DFT results

rVV10 run on TiPtS2Te2 (P3m1) finished: computed band gap = 0.00 eV
HSE run on MgHgSn2As4 (I-4) finished: computed band gap = 0.43 eV
r²SCAN run on NiPbF6 (R-3) finished: volume = 13.4 Å³/atom; vs experimental value: volume = 13.71 Å³/atom (diffraction)
r²SCAN run on InAl3As4 (P-43m), +1.6% uniaxial strain along [001] finished: lowest optical phonon at the zone centre (negative if imaginary) = 76.05 cm⁻¹, mean lattice thermal conductivity at 300 K = 30.67 W/(m K), lattice thermal conductivity across the c axis at 300 K = 30.45 W/(m K), lattice thermal conductivity along the c axis at 300 K = 31.12 W/(m K), mean lattice thermal conductivity at 300 K with a single isotope of each element = 30.76 W/(m K)
rSCAN run on Ti6Zn2As (P-62m) finished: density of states within about 0.2 eV of the Fermi level = 0.878 states/eV per atom
BEEF-vdW run on ZrPt3Si2 (P6/mmm) finished: density of states within about 0.2 eV of the Fermi level = 0.856 states/eV per atom
HSE06+D3(BJ) run on Sn2O3 (C2/m), -2% (001) biaxial strain finished: lowest optical phonon at the zone centre (negative if imaginary) = 78.71 cm⁻¹
PET-OMAD-S+D3(BJ) (machine-learned potential) run on RbCaSbCl6 (P312) (remark: doubtful: it relaxed to a cell whose proportions differ from the given one's by over 8%) finished: volume = 30.8 Å³/atom
mTASK run on Na4AuHCl2 (P2/m) finished: mean electron mass = 0.40 m_e
rVV10 run on HfIn3N4 (Pm-3m), -0.8% (110) biaxial strain finished: density of states within about 0.2 eV of the Fermi level = 0.277 states/eV per atom, energy relative to the unstrained cell = 1.622 meV/atom, mean in-plane stress, positive in tension = -2.146 GPa
GGA-PBEsol run on SbNO (I2_12_12_1) finished: computed band gap = 1.05 eV
WC run on CuSn2 (Fm-3m), in the unit cell of PdSn2 (remark: doubtful) finished: density of states within about 0.2 eV of the Fermi level = 0.517 states/eV per atom, mean Fermi velocity = 10.60 10⁵ m/s
r²SCAN run on RhPdCu6 (P4/mmm), in the unit cell of RhNiCu6 finished: mean distance to the nearest neighbour = 2.539 Å, mean distance from the Pd site to its 12 nearest neighbours = 2.549 Å
r2SCAN+SOC run on SrPt3P (I4mm), in the unit cell of CaPt3P finished: computed band gap = 0.00 eV; vs experimental value: unstrained SrPt3P (P4/nmm): band gap = 0 eV (a metal, no gap)
r²SCAN run on VMoSi2Ge2 (Cm) finished: volume = 13.9 Å³/atom
r2SCAN+SOC run on SrMgCu2Hg2 (P-3m1) finished: energy of formation = -0.28 eV/atom
optPBE-vdW run on Rb2InLuS4 (P2/m) finished: energy of formation = -1.51 eV/atom
DFT-LDA run on KSnFI2 (P2_1/m), +3% (001) biaxial strain, out-of-plane dimension fixed finished: energy relative to the unstrained cell = 6.726 meV/atom, mean in-plane stress, positive in tension = 1.087 GPa
PBE0 run on Al2SiS (I-42d), -2% strain applied along the [100] axis finished: computed band gap = 2.32 eV
DFT-LDA run on Zr2TiSSe5 (Cm) finished: computed band gap = 0.00 eV
GGA-PBEsol run on ordered Hf0.5Zr0.5O2 (Pmn2_1) finished: volume = 9.9 Å³/atom
WC run on CaSnS2 (P4/mmm) (remark: without LO-TO splitting) finished: top optical phonon = 232 cm-1
GGA-PBEsol run on CsLiS (P-6m2) (remark: doubtful) finished: hole mass (harmonic mean over directions) = 1.393 m_e
PET-MAD-S 1.6 (machine-learned potential) run on Y4AsBi2Sb (Cmmm) finished: energy of formation = -1.34 eV/atom
DFT-LDA run on Ag2GaScS4 (I-4) finished: energy of formation = -0.88 eV/atom
r²SCAN run on BeZnTe2 (Pmc2_1) finished: volume = 25.5 Å³/atom
TASK run on InPOS3 (P1), in the unit cell of GaPOS3 finished: computed smallest direct gap = 3.571 eV
r²SCAN run on Ag2ZnSnS4 (I-4) (remark: without LO-TO splitting) finished: top optical phonon = 340 cm-1
r2SCAN+rVV10 run on CuPd3Ni4 (R-3m) finished: net moment = 0.50 μB/atom
GGA-PBEsol run on Ga4Al2BSb7 (R3m) finished: lowest optical phonon at the zone centre (negative if imaginary) = 26.84 cm⁻¹
GGA-PBEsol run on Nb10FeRe (I4/mmm) finished: net moment = 0.03 μB/atom
PET-OMat-S (machine-learned potential) run on La2Cu (R-3m) finished: energy of formation = 0.07 eV/atom